Simulation summary

HSE06 hybrid DFT gives orthorhombic Ba11C2N10 (space group #34) a theoretical smallest valence-to-conduction band separation at the same k-point of 1.60 eV. HSE06 hybrid DFT predicts that orthorhombic Tb2Te3 (space group #70) (remark: 4f levels left out) has a theoretical smallest valence-to-conduction band separation at the same k-point of 1.20 eV. HSE06 hybrid DFT predicts that orthorhombic Br2Hg3 (space group #43) has a theoretical smallest valence-to-conduction band separation at the same k-point of 2.14 eV. HSE06 hybrid DFT gives Mg3SeS2 (space group Cc) a theoretical smallest valence-to-conduction band separation at the same k-point of 4.12 eV. HSE06 hybrid DFT predicts that Li2InAlSe4 (space group I-4) has a theoretical smallest valence-to-conduction band separation at the same k-point of 3.22 eV. HSE06 hybrid DFT gives tetragonal AlCuTe4Zn2 (space group #121) a theoretical smallest valence-to-conduction band separation at the same k-point of 2.19 eV. HSE06 hybrid DFT predicts that orthorhombic IrSSb (space group #29) has a theoretical smallest valence-to-conduction band separation at the same k-point of 2.22 eV. r2SCAN+U predicts that K2Cu(CO3)2 (space group Fdd2) has a theoretical smallest valence-to-conduction band separation at the same k-point of 2.27 eV. HSE06 hybrid DFT gives tetragonal AsFSrZn (space group #129) a theoretical smallest valence-to-conduction band separation at the same k-point of 1.51 eV and a theoretical electronic band gap Eg with SOC included of 1.40 eV. In the lab, Ga2Te3 (sphalerite, F-43m) shows a density of 5.75 g/cm³. HSEsol gives monoclinic Ga2Te3 (space group #9) a theoretical smallest valence-to-conduction band separation at the same k-point of 1.48 eV, a ρ_calc of 5.66 g/cm³ and a formation energy ΔEcp relative to the most competing phases of -2 meV/atom. HSE06 hybrid DFT gives orthorhombic In2O12W3 a theoretical smallest valence-to-conduction band separation at the same k-point of 6.25 eV, a theoretical electronic band gap Eg with SOC included of 6.17 eV, a ρ_calc of 4.98 g/cm³ and a formation energy ΔEcp relative to the most competing phases of -36 meV/atom. In the lab, CuGaSeTe (I-42d) shows a band gap of 1.4 eV (film, optical transmittance and reflectance). HSE06 hybrid DFT gives orthorhombic CuGaSeTe (space group #25) a theoretical smallest valence-to-conduction band separation at the same k-point of 0.54 eV.